DFT results

[TM] Zr2HgAl (P4/mmm, tetragonal): V/N = 19.8 Å³/atom
[SOGGA] Co3Mo3Pt2 (Pmm2, orthorhombic) (remark: doubtful: it includes the strain energy of another functional's geometry): formation energy per atom = -0.04 eV atom⁻¹
[DFT-r2SCAN] LiNbO2 (P63/mmc), -3.6% uniaxial strain along [11-20]: hole conductivity effective mass (directional harmonic mean) = 0.719 m0, E_strained − E_unstrained = 17.65 meV per atom, σ (uniaxial, tension positive) = -16.61 GPa
[DFT-r2SCAN] LaGaN2 (P3_121, trigonal): hole conductivity effective mass (directional harmonic mean) = 1.219 m0
[DFT-r2SCAN] La4Y3AlO12 (P-1, triclinic), +2.4% biaxial (100) strain at constant perpendicular cell length: calculated E_g = 4.62 eV
[rev-vdW-DF2] Ti4AuIn3 (P4/mmm, tetragonal) (remark: doubtful: it includes the strain energy of another functional's geometry): formation energy per atom = -0.24 eV atom⁻¹
[DFT-HSE06] GdCuF6 (R-3m, rhombohedral), cell parameters taken from LaCuF6: calculated E_g = 3.09 eV
[DFT (LDA)] SnSeTe (P1, triclinic): density of states within about 0.4 eV of the Fermi energy = 0.513 states/eV per atom
[PBEsol+D3(BJ)] ordered Mg0.4Hg0.6S (I-4m2, tetragonal) (remark: doubtful: it relaxed to a cell whose proportions differ from the given one's by over 8%): hole conductivity effective mass (directional harmonic mean) = 0.509 m0
[r2SCAN+D3(BJ)] Zr2Si (I4/mcm, tetragonal): V/N = 19.1 Å³/atom [observed: volume = 19.39 Å³/atom (diffraction)]
[DFT-PBEsol] B2 VRu (Pm-3m), started as CsCl type: elastic stiffness c44 = 108.0 GPa, Poisson's ratio (Hill) = 0.360, polycrystalline P-wave velocity = 6.360 km s⁻¹, aggregate shear-wave velocity V_S = 2.970 km s⁻¹, elastic Debye temperature θ_D = 422.2 K
[r2SCAN+rVV10] tungstenite (WS2) (P6_3/mmc, hexagonal): Voigt–Reuss–Hill shear modulus = 43.33 GPa, aggregate Young's modulus Y (VRH) = 105.2 GPa, elastic stiffness c11 = 255.7 GPa, elastic stiffness c12 = 59.70 GPa, elastic stiffness c13 = 10.53 GPa [observed: WS2 (P63/mmc): Young's modulus = 302.4 GPa (monolayer)]
[DFT-r2SCAN] Al4N2AsSb (Pmm2, orthorhombic), +2% biaxial (100) strain at constant perpendicular cell length (remark: doubtful: the k-mesh, or the interpolation on it, may be too coarse): average nearest-neighbour interatomic distance = 2.112 Å, d_min(Sb–first shell) = 2.635 Å, distance from Sb to its farthest first-shell neighbor = 2.785 Å
[DFT-HSE06] CsInSe (P4/nmm): V/N = 38.8 Å³/atom
[BEEF-vdW] Pb5SnZnSe7 (R3m, rhombohedral), ε_[0001] = +2%, uniaxial: E_strained − E_unstrained = 0.565 meV per atom, σ (uniaxial, tension positive) = 0.325 GPa
[r2SCAN-L] CTAS (Ca3Al3Si2TaO14) (remark: doubtful): hole conductivity effective mass (directional harmonic mean) = 3.129 m0
[SCAN] ScB12 (Fm-3m), at 6 GPa: density of states within about 0.4 eV of the Fermi energy = 0.075 states/eV per atom
[rVV10] C7H5FO2 (P21) (remark: doubtful): hole conductivity effective mass (directional harmonic mean) = 3.631 m0
[DFT (LDA)] Sc4ZrFe5 (P4/mmm): magnetic moment = 0.20 Bohr magnetons per atom
[DFT-PBEsol] TiW2Mo4Al (R-3m, rhombohedral), ordered R-3m structure with 100% unlike-atom pairs: density of states within about 0.4 eV of the Fermi energy = 0.778 states/eV per atom
[MACE-MPA-0 (machine-learned potential)] TaPt6Ga (Amm2, orthorhombic): bulk modulus K = 243 GPa
[MS-PBEl] HfN (P6_3/mmc, hexagonal), ε_[0001] = -1.5%, uniaxial: density of states within about 0.2 eV of the Fermi energy = 0.236 states/eV per atom, E_strained − E_unstrained = 4.578 meV per atom, σ (uniaxial, tension positive) = -8.223 GPa
[DFT-PBEsol] MgVBr6 (R-3, rhombohedral): density of states within about 0.2 eV of the Fermi energy = 0.615 states/eV per atom, spin polarisation near the Fermi level = 99.99 %, maximum local spin moment = 1.205 Bohr magnetons
[DFT-r2SCAN] 1T-PdSe2 (P-3m1, trigonal), C2/m symmetry prior to optimization: calculated E_g = 0.00 eV [observed: PdSe2 (layered pentagonal, Pbca): band gap = 0.5 eV (optical transmission and reflection)]
[DFT-PBEsol] EuAu (Cmcm): magnetic moment = 3.56 Bohr magnetons per atom
[HSE06+D3] He (P6_3/mmc, hexagonal), 1.5 GPa: length of lattice vector a = 2.413 Å, c-axis length = 3.955 Å, ρ = 0.667 g/cm3, average nearest-neighbour interatomic distance = 2.413 Å, average distance from the He site to its 12 nearest neighbors = 2.416 Å
[BEEF-vdW] ordered Sn0.45Ge0.15Si0.4 (C2, monoclinic), ε_[001] = +2%, uniaxial: E_strained − E_unstrained = 2.240 meV per atom, σ (uniaxial, tension positive) = 1.319 GPa
[r2SCAN+D3(BJ)] C16H12N2O8PtS4 (P-1, triclinic) (remark: doubtful): hole conductivity effective mass (directional harmonic mean) = 8.861 m0
[rVV10] C12H20CoN2O12 (C2/m, monoclinic), 1.5 GPa: maximum local spin moment = 2.604 Bohr magnetons
[DFT-PBEsol] CdMg3Zn4Se8 (P3m1): m_e* = 0.12 m0
[DFT-PBEsol] SrCaIn2Al2Te8 (P422, tetragonal): bulk modulus K = 27 GPa
[DFT-r2SCAN] Hf4Nb4Mo (I4/mmm, tetragonal), uniaxial ε_[100] = +2.4%, ε_⊥ = 0: calculated E_g = 0.00 eV